Compound, Symmetry, System, Functional, Remark, Result, expt.
Mg2FeTaO6, R3, -, DD-r2SCANH, not the ground state, theoretical max. energy gap near E_F 4.308 eV; theoretical occupied-unoccupied gap 4.308 eV; maximum site-projected spin moment 4.148 μ_B, -
tetragonal Cs2TeI4, #139, "neutral I vacancy, 28-atom cell", RS-DDH, -, theoretical max. energy gap near E_F 2.444 eV; theoretical occupied-unoccupied gap 2.444 eV; net spin magnetic moment per cell 1 μ_B; maximum site-projected spin moment 0.474 μ_B, -
beta-beryllium monoxide, -, -, HSE, -, theoretical max. energy gap near E_F 9.098 eV; theoretical occupied-unoccupied gap 9.098 eV, BeO (P63mc): band gap = 10.4 eV
magnesium metagermanate ilmenite, -, -, HSE12s, -, theoretical max. energy gap near E_F 6.208 eV; theoretical occupied-unoccupied gap 6.208 eV, "MgGeO3 (Pbca): optical gap = 5.68 eV (polycrystal, 295 K, diffuse reflectance)"
rhombohedral CaBi2HfO6, #146, "Hg-on-Bi substitution (site 2 of 2), 1 in 6", HSEsol, -, theoretical max. energy gap near E_F 1.547 eV; theoretical occupied-unoccupied gap 0.833 eV; net spin magnetic moment per cell 1 μ_B; maximum site-projected spin moment 0.186 μ_B, -
monoclinic MgGaAlO4, #8, "Zn-on-Al substitution (6-fold site), 1 in 8", HSE, -, theoretical max. energy gap near E_F 3.892 eV; theoretical occupied-unoccupied gap 1.233 eV; net spin magnetic moment per cell 1 μ_B; maximum site-projected spin moment 0.311 μ_B, -
BaSr2ZnF8, P2/m, "neutral F vacancy (4-fold site), 36-atom cell", HSEsol, -, theoretical max. energy gap near E_F 4.773 eV; theoretical occupied-unoccupied gap 1.590 eV; net spin magnetic moment per cell 1 μ_B; maximum site-projected spin moment 0.249 μ_B, -
orthorhombic Cd8S7Se, #25, "Mn-on-Cd substitution (site 2 of 6), 1 in 16", HSE12, -, theoretical max. energy gap near E_F 2.239 eV; theoretical occupied-unoccupied gap 2.239 eV; net spin magnetic moment per cell 5 μ_B; maximum site-projected spin moment 4.529 μ_B, -
RuAsP, P2/m, -, HSE, -, theoretical max. energy gap near E_F 0.688 eV; theoretical occupied-unoccupied gap 0.688 eV, "RuAsP (phase not stated): optical gap = 0.8 eV (298 K, approximate, sintered powder, diffuse reflectance)"
AgAlS2, Pna21, -, r²SCAN, -, theoretical max. energy gap near E_F 2.674 eV; theoretical occupied-unoccupied gap 2.674 eV, "AgAlS2 (chalcopyrite, I-42d): band gap = 3.13 eV"
B-Nb2O5, C2/c, -, DD-RSH-CAM, -, theoretical max. energy gap near E_F 4.995 eV; theoretical occupied-unoccupied gap 4.995 eV, Nb2O5 (phase not stated): band gap = 3.4 eV (n-type)
rhombohedral InGa6As7, #146, "C-on-As substitution (site 2 of 3), 1 in 14", HSE, -, theoretical max. energy gap near E_F 1.197 eV; theoretical occupied-unoccupied gap 0.000 eV, -
Ga2Al5P5As2, Cm, -, MN12-SX, -, theoretical max. energy gap near E_F 2.052 eV; theoretical occupied-unoccupied gap 2.052 eV, -
monoclinic YAgSnTe3, #11, -, r2SCAN+SOC, -, theoretical max. energy gap near E_F 0.985 eV; theoretical occupied-unoccupied gap 0.985 eV, -
monoclinic indium orthovanadate, #12, "Ge-on-O substitution (site 4 of 5), 1 in 16", LDA, doubtful, theoretical max. energy gap near E_F 0.888 eV, -
trigonal SnBi4S7, #164, "P-on-S substitution (site 2 of 4), 1 in 21", r2SCAN0, doubtful, theoretical max. energy gap near E_F 1.036 eV, -